Calculations on MgZnGa4O8 (R3m, no. 160) with DFT-HSE06 yield a unit-cell edge length a of 5.882 Å and a c lattice constant of 14.35 Å. With DFT-HSE06, we obtain for Pb2HfTiO6 (P-1, no. 2) a unit-cell edge length a of 3.879 Å, a b lattice parameter of 9.224 Å and a c lattice constant of 9.381 Å. Calculations on Be substituting for Al (site 2 of 2) in D022 NbAl3 (I4/mmm) (1 in 27) with DFT-r2SCAN yield a unit-cell edge length a of 3.818 Å, a c lattice constant of 8.580 Å, an average nearest-neighbor distance at the 12-coordinate dopant site of 2.770 Å and a per-atom volume change ΔV/V_0 of -0.820 %. With DFT-r2SCAN, we obtain for ZrTaSi (P-62m, no. 189) a unit-cell edge length a of 7.041 Å, a c lattice constant of 3.753 Å, a ρ_calc of 9.282 g/cm^3, a ⟨d_NN⟩ of 2.689 Å and an average distance from Si to its 9 nearest neighbors of 2.751 Å. Calculations on the Sn_Sb defect in Zr5Ga2Sb (Fmmm, no. 69) (1-in-4 replacement) with DFT-r2SCAN yield a unit-cell edge length a of 10.29 Å, a b lattice parameter of 10.30 Å, a c lattice constant of 12.63 Å, an average nearest-neighbor distance at the 10-coordinate dopant site of 3.048 Å and a per-atom volume change ΔV/V_0 of 0.250 %. With DFT-r2SCAN, we obtain for Sb substituting for Si (6-fold site) in TaMoSi (P-62m) (1 in 9) a unit-cell edge length a of 6.952 Å, a c lattice constant of 3.363 Å, an average nearest-neighbor distance at the 6-coordinate dopant site of 2.570 Å and a per-atom volume change ΔV/V_0 of 2.665 %. With DFT-r2SCAN, we obtain for CaPtIn5 (P4/mmm, no. 123) a unit-cell edge length a of 4.703 Å and a c lattice constant of 7.516 Å. With DFT-r2SCAN, we obtain for Fe4IrCoSi2 (P-4m2, no. 115) a unit-cell edge length a of 4.005 Å and a c lattice constant of 5.735 Å. With DFT-r2SCAN, we obtain for the Ni_Rh defect in AcRhH6 (R-3m, no. 166) (1-in-4 replacement) a unit-cell edge length a of 4.777 Å, a c lattice constant of 12.06 Å, an average nearest-neighbor distance at the 6-coordinate dopant site of 1.522 Å and a per-atom volume change ΔV/V_0 of -1.809 %. Calculations on Pb substituting for Ga (site 2 of 4) in In2Ga4P5As (P3m1) (6.25% Pb) with DFT-r2SCAN yield a unit-cell edge length a of 4.017 Å, a c lattice constant of 19.69 Å, an average nearest-neighbor distance at the 4-coordinate dopant site of 2.681 Å and a per-atom volume change ΔV/V_0 of 2.071 %. Calculations on Zr2N2Se (P63/mmc, no. 194) with DFT-r2SCAN yield a unit-cell edge length a of 3.654 Å and a c lattice constant of 13.24 Å. Measurements on it find a = 3.64, c = 13.164 Å. Calculations on a (110) film of Co2Pt2NiAl (about 8 Å thick) with DFT-PBEsol yield a unit-cell edge length a of 3.806 Å, a b lattice parameter of 10.25 Å, a ⟨d_NN⟩ of 2.450 Å and a vertical distance between the top and bottom atoms of 6.134 Å. Calculations on In3Ga2Al3N8 (Cmm2, no. 35) with DFT-r2SCAN yield a unit-cell edge length a of 6.552 Å, a b lattice parameter of 6.555 Å and a c lattice constant of 9.277 Å. Calculations on In substituting for Mg (next to 1 Ir and 8 Mg) in Mg6Ir (Cmcm) (1 in 36) with DFT-r2SCAN yield a unit-cell edge length a of 8.384 Å, a b lattice parameter of 7.359 Å, a c lattice constant of 9.166 Å, an average nearest-neighbor distance at the 9-coordinate dopant site of 3.015 Å and a per-atom volume change ΔV/V_0 of -0.013 %. With DFT-HSE06, we obtain for the Mn_Ti defect in LiNbO3-type MgTiO3 (1-in-8 replacement) a unit-cell edge length a of 5.047 Å, a c lattice constant of 13.63 Å, an average nearest-neighbor distance at the 3-coordinate dopant site of 1.844 Å and a per-atom volume change ΔV/V_0 of -1.021 %. With r2SCAN+D3(BJ), we obtain for Zr3SSe4Te (P3m1, no. 156) a unit-cell edge length a of 3.796 Å and a c lattice constant of 18.71 Å.